Task: estimate the r2SCAN result for MgPd5 [Cmmm] (remark: without LO-TO splitting).
Answer: highest optical phonon frequency at Γ 259 cm⁻¹

Q: What does HSE06 give for CaPtZnAl2 [I4mm]?
A: The N(E) within ~0.2 eV of E_F is 0.410 states/eV per atom, the Hill shear modulus is 28.18 GPa, the E_Hill is 75.15 GPa, the elastic stiffness coefficient c11 is 95.79 GPa, the elastic stiffness coefficient c12 is 53.30 GPa and the elastic stiffness coefficient c13 is 67.44 GPa.

Q: What does PET-OMAD-S (machine-learned potential) give for HfSn2GeO8 [Cmmm]?
A: The lowest zone-centre optic mode frequency (negative when imaginary) is 71.41 cm⁻¹, the lattice thermal conductivity at 300 K, averaged over x, y and z is 13.70 W/(m K) and the orientation-averaged phonon thermal conductivity at 300 K for isotopically pure material is 13.95 W/(m K).

Q: What does PET-OMat-S+D3(BJ) (machine-learned potential) give for BiSBr [P3m1]?
A: The formation energy from the elements is -0.71 eV atom⁻¹.
Experimentally, BiSBr (Pnma) has a formation enthalpy of -168 kJ/mol (give or take 0.02, at 298 K, from decomposition pressures).

Task: estimate the PET-OMAD-S (machine-learned potential) result for Hf2Mo3VC6 [P3m1].
Answer: formation energy from the elements -0.39 eV atom⁻¹

Q: What does HSE06+D3 give for ZnAt2 [P-3m1]?
A: The lattice constant a is 4.166 Å, the c-axis length is 7.098 Å, the density is 7.553 g/cm3 and the average nearest-neighbour interatomic distance is 2.935 Å.

Task: estimate the PBEsol result for strontium dioxide (SrO2) [Cmcm] (remark: without LO-TO splitting).
Answer: highest optical phonon frequency at Γ 900 cm⁻¹
When SrO2 (I4/mmm) is measured, the highest zone-centre phonon is 865 cm⁻¹ (powder, Raman).

Q: What does r2SCAN give for In3AlTe6 [R3]?
A: The calculated band gap is 0.00 eV.